DFT results

[HSE06] SiSe (silicon monoselenide) (space group No. 51): calculated direct band gap = 0.72 eV, calculated band gap with SOC = 0.72 eV
[HSE06] Ce2ZrO6 (space group P-3m1): calculated direct band gap = 3.42 eV, calculated band gap with SOC = 3.33 eV
[HSE06] Na3HfNbSi3O12 (space group Cc): calculated direct band gap = 4.77 eV
[HSE06] cubic silver molybdate: calculated direct band gap = 3.59 eV; vs experiment: optical gap 3.38 eV (the highest of five samples, the lowest being 3.30 eV, at an unstated temperature, by diffuse reflectance, on a powder)
[r2SCAN+U] RbLaMnWO6 (space group P21): calculated direct band gap = 2.46 eV
[HSE06] o-zirconium(IV) nitride: calculated direct band gap = 1.98 eV; vs experiment: Zr3N4 (cubic (c-Zr3N4), I-43d): band gap 1.6 eV
[HSE06] ordered BeTe0.6Se0.4 (space group No. 5): calculated direct band gap = 3.27 eV, calculated band gap with SOC = 2.63 eV
[HSE06] ordered InAs0.75P0.25 (space group No. 25): calculated direct band gap = 0.64 eV
[HSE06] Ge3As2Se6 (space group No. 166): calculated direct band gap = 0.60 eV, calculated band gap with SOC = 0.55 eV
[HSE06] monoclinic fergusonite-type holmium niobate (remark: 4f levels left out): calculated direct band gap = 5.38 eV; vs experiment: band gap 4.93 eV (monoclinic fergusonite, powder, UV-vis diffuse reflectance)
[r2SCANh] chalcopyrite BeSiAs2: calculated direct band gap = 1.77 eV, calculated band gap with SOC = 1.67 eV, crystal density = 4.12 g/cm^3, decomposition energy (negative if stable) = -123 meV per atom
[r2SCAN+U+rVV10] Cu2MoO4(SeO3) (space group No. 14): calculated direct band gap = 2.00 eV
[HSE06] CsK2Sc(PO4)2 (space group No. 164): calculated direct band gap = 6.28 eV, calculated band gap with SOC = 6.14 eV
[HSE06] Ag2CdSiTeSe3 (space group No. 8): calculated direct band gap = 1.26 eV, calculated band gap with SOC = 1.19 eV
[HSE06] Na3GaS3 (space group No. 14): calculated direct band gap = 3.99 eV, calculated band gap with SOC = 3.93 eV, crystal density = 2.45 g/cm^3, decomposition energy (negative if stable) = 6 meV per atom
[HSE06] In2Si2O7 (indium disilicate) (space group No. 12): calculated direct band gap = 4.79 eV
[HSE06] BiInO3 (space group Pna21): calculated direct band gap = 4.37 eV, crystal density = 8.71 g/cm^3
[HSE06] La11LuIn20O48 (space group No. 22): calculated direct band gap = 3.64 eV, calculated band gap with SOC = 3.64 eV, crystal density = 6.71 g/cm^3, decomposition energy (negative if stable) = 38 meV per atom
[HSE06+D3] CsBr2F (space group No. 123): calculated direct band gap = 3.34 eV, calculated band gap with SOC = 3.15 eV, crystal density = 4.03 g/cm^3, decomposition energy (negative if stable) = 13 meV per atom
[HSE06] Zn2AlPN4 (space group No. 82): calculated direct band gap = 5.00 eV, crystal density = 4.89 g/cm^3, decomposition energy (negative if stable) = -31 meV per atom
[HSE06] Yb3B5O12 (space group Pmna): calculated direct band gap = 4.41 eV
[HSE06] rosiaite-type strontium metaantimonate: calculated direct band gap = 5.13 eV, crystal density = 5.43 g/cm^3, decomposition energy (negative if stable) = -127 meV per atom
[r2SCAN+U] Mg2Mo3O8 (space group P63mc): calculated direct band gap = 2.50 eV
[HSE06] Mg5CdO6 (space group No. 12): calculated direct band gap = 5.01 eV, calculated band gap with SOC = 4.55 eV